Within DFT-PBE, ZrTiSn₂Te₈ (space group No. 10) is found to have a density of states within about 0.4 eV of the Fermi level of 0.551 states/eV per atom.
Within DFT-PBE, GaIn₃N₄ (space group No. 215) is found to have a bulk modulus of 131 GPa.
Within DFT-PBEsol, HZO (HfZrO₄) (space group No. 115) (+3% biaxial strain in the (100) plane) (remark: without LO-TO splitting) is found to have a top optical phonon of 645 cm-1.
CdZn₅S₆ (space group No. 156) was studied in Stillinger-Weber (force field), where its volume equals 20.6 Å³/atom.
Within vdW-DF2, W₂Mo₂S₇Se (space group No. 6) (-1.6% biaxial strain in the (001) plane) is found to have a computed band gap of 0.96 eV.
SiGe5N8 (space group Pm) (+0.8% uniaxial strain along [010]) was studied in PET-OMAD-S (machine-learned potential), where its volume equals 12.1 Å³/atom.
Within DFT (LDA), rock-salt aluminum arsenide is found to have a density of states within about 0.2 eV of the Fermi level of 0.391 states/eV per atom and a mean Fermi velocity of 7.496 10⁵ m/s.
Within DFT-PBE, La₄S₅O (space group No. 8) is found to have a computed smallest direct gap of 2.401 eV.
low cristobalite (silicon dioxide) (+2% uniaxial strain along [001]) was studied in SevenNet-l3i5 (machine-learned potential), where its volume equals 15.8 Å³/atom. When unstrained SiO2 (P41212) is measured, the volume is 14.36 Å³/atom (301 K, diffraction).
A15 trivanadium silicide (space group No. 223) was studied in DFT (LDA), where its volume equals 12.3 Å³/atom. As measured, it has a volume of 13.15 Å³/atom (diffraction).
Mg₂PI (space group No. 160) (on the lattice of Mg2AsI) was studied in PBE+D3(BJ) (remark: doubtful), where its mean electronic relative permittivity equals 5.691.
LiMn₁₁O₁₇ (space group No. 160) was studied in DFT-r2SCAN, where its net moment equals 1.52 μB/atom.